DFT results

| Formula | Symmetry | System | Method | Remark | Result | experiment |
|---|---|---|---|---|---|---|
| In2SbAs | P-4m2 | - | PBE0 | - | computed E_g 0.8 eV | InAs0.50Sb0.50 (alloy, zinc blende, F-43m): band gap 0.11 eV (film, 5 K, magneto-infrared transmission) |
| Ti3Cu | Pm-3n | - | LDA (VWN) | - | computed E_g 0.0 eV | - |
| Al2NP | P3m1 | - | PET-OMat-S (machine-learned potential) | - | single-crystal elastic constant C44 53.13 GPa | - |
| Mg2Zn3O5 | Imm2 | - | GGA-PBEsol | - | V/N 12 Å^3/atom | - |
| PdPt2NiSi4 | Pm | +3% shear strain between [001] and [100] | optB88-vdW | - | DOS within ~0.2 eV of E_F 0.282 states/eV per atom | - |
| Al4PAs3 | Pc | on the lattice of Ga4PAs3 | PBE0 | - | computed E_g 2.8 eV | - |
| In3AlO6 | R3 | (10-10) in-plane biaxial strain of -1.2% | PBE0@PBE | - | computed minimum direct energy gap 3.942 eV | - |
| Nb3VO8 | Cmmm | uniaxial strain ∥ [001]: +2.4% | LAK | - | DOS within ~0.4 eV of E_F 0.436 states/eV per atom; spin polarization P close to the Fermi level 35.43 %; maximum local spin moment 2.232 Bohr magnetons | - |
| rutile TiO2 | P42/mnm | - | GGA-PBEsol | - | V/N 10 Å^3/atom | volume 10.41 Å³/atom (diffraction) |
| AgCuSnSe3 | Cm | uniaxial strain ∥ [100]: -1.5% | MACE-MPA-0 (machine-learned potential) | - | strain energy per atom 0.931 meV per atom; uniaxial stress σ (positive in tension) -0.754 GPa | - |
| NaLaAlTaO6 | F-43m | - | CHGNet 0.3.0 (machine-learned potential) | - | V/N 12 Å^3/atom | - |
| Pb2SSe | P4/mmm | - | GGA-PBE | - | formation energy -0.5 eV per atom | - |
| Pd2Pb3 | P-3m1 | - | GGA-PBEsol | - | lowest optical-branch frequency at the BZ center (negative for an imaginary mode) 55.09 cm^-1 | - |
| TiNbCo4 | F-43m | - | TPSS | - | net magnetic moment μ 0.2 μB per atom | - |
| TaTe2 | P63/mmc | - | PBE+D3(BJ) | - | calculated density 9.552 g/cm³; average nearest-neighbor distance ⟨d_NN⟩ 2.786 Å; lattice parameter a 3.649 Å; c 26.30 Å; Te-site bond length averaged over the 3 nearest neighbours 2.786 Å | TaTe2 (C2/m): density 9.4 g/cm³ |
| Pb2CGe | R3m | - | GGA-PBEsol | doubtful | mean Fermi velocity ⟨v_F⟩ 8.170 10⁵ m/s | - |
| Mg2SnSiN4 | C2 | (001) in-plane biaxial strain of +1.2% | r2SCAN meta-GGA | - | lattice parameter a 10.19 Å; unit-cell parameter b 4.758 Å; c 9.186 Å; calculated density 4.237 g/cm³; average nearest-neighbor distance ⟨d_NN⟩ 1.899 Å; minimum distance from Mg to its nearest neighbors 2.069 Å | - |
| Ti3VWC5 | R3m | - | r2SCAN meta-GGA | - | DOS within ~0.2 eV of E_F 0.309 states/eV per atom | - |
| RbPbI2Br | P4/mmm | under 2 GPa | DFT-LDA | - | computed E_g 1.0 eV | - |
| HfSnO4 | R-3m | - | MACE-MPA-0 (machine-learned potential) | - | V/N 11 Å^3/atom | - |
| Ba3ZrTi2O9 | Pmm2 | - | r2SCAN meta-GGA | - | V/N 14 Å^3/atom | - |
| BN | P-6m2 | (0001)-plane biaxial strain: +2%, cell clamped out of plane | r2SCAN+rVV10 | without LO-TO splitting | highest Γ-point phonon frequency 1259 cm^-1 | unstrained BN (hexagonal, AA' stacking, P63/mmc): highest zone-centre phonon 1367 cm⁻¹ (infrared spectroscopy) |
| GaBNSb | R3m | - | optB88-vdW | - | formation energy 0.1 eV per atom | - |
| GaSn3 | Fm-3m | at 3 GPa | GGA-PBE | doubtful | mean Fermi velocity ⟨v_F⟩ 11.19 10⁵ m/s | - |
| TaVO5 | P21/m | (001) in-plane biaxial strain of +3.6% | rev-vdW-DF2 | - | computed minimum direct energy gap 1.975 eV | - |
| GeSiO4 | Cmmm | uniaxial strain ∥ [100]: +1.5% | GGA-PBEsol | - | lowest optical-branch frequency at the BZ center (negative for an imaginary mode) 186.0 cm^-1; mean high-frequency relative permittivity 3.900 | - |
| Mg2SiO4 | P-3m1 | - | rigid-ion Morse (force field) | - | E − E(I4/mmm) -12.45 meV per atom | - |
| rutile-type ZrO2 | P42/mnm | (100) in-plane biaxial strain of +2.4% | GGA-PBE | - | computed minimum direct energy gap 3.474 eV | unstrained ZrO2 (monoclinic, P21/c): smallest direct gap 5.3 eV (electron energy loss spectroscopy) |
| In6WO12 | R-3 | (0001) in-plane biaxial strain of -0.75% | MACE-MPA-0 (machine-learned potential) | - | strain energy per atom 1.046 meV per atom; average in-plane stress (tensile positive) -1.758 GPa | - |
| BaSnTi2O6 | Amm2 | - | PBE+U | - | computed minimum direct energy gap 2.335 eV | - |
| fluorite MgF2 | Fm-3m | - | GGA-PBE | - | static k value 11 | MgF2 (phase not stated): static permittivity 5.5 (radar frequency) |
| WMoO4 | P-421m | - | r2SCAN+rVV10 | - | DOS within ~0.4 eV of E_F 0.256 states/eV per atom | - |